Simulation summary

crystal & symmetry & case & method & remark & highest Γ-point phonon frequency [1/cm] & experiment \\
\hline
Sr$_{2}$CdCl$_{6}$ & P$\bar{3}$1m & under an applied pressure of 1.5 GPa & rVV10 & without LO-TO splitting & 214 & - \\
Ga$_{6}$AlAsSb$_{6}$ & Imm2 & - & DFT-HSE06 & without LO-TO splitting & 330 & - \\
L12 Pt$_{3}$In & - & +1.5% uniaxial deformation along [111] & optB88-vdW & without LO-TO splitting & 174 & - \\
AgCuMgSnTe$_{4}$ & I$\bar{4}$ & - & DFT-r2SCAN & without LO-TO splitting & 254 & - \\
3R-ZnIn$_{2}$S$_{4}$ & - & biaxially strained by +1.5% in the (0001) plane, cell otherwise fixed & PET-OMAD-S+D3(BJ) (machine-learned potential) & without LO-TO splitting & 360 & - \\
hexagonal GaN & - & +2% biaxial strain parallel to (10$\bar{1}$0) & GFN1-xTB (tight binding) & without LO-TO splitting & 436 & unstrained GaN (P63mc): highest zone-centre phonon 692 cm⁻¹ (300 K, inelastic x-ray scattering) \\
LaScGa$_{4}$ & P6/mmm & - & DFT-PBEsol & without LO-TO splitting & 229 & - \\
MnMo$_{4}$ & R$\bar{3}$m & - & DFT-HSE06 & not the ground state; doubtful; without LO-TO splitting & 256 & - \\